Simulation summary

formula; system; theory; volume [Å³ per atom]; experimental value
B2 CoFe; +1.6% uniaxial strain along [001]; rVV10; 12; unstrained CoFe (Pm-3m): volume 11.66 Å³/atom (diffraction)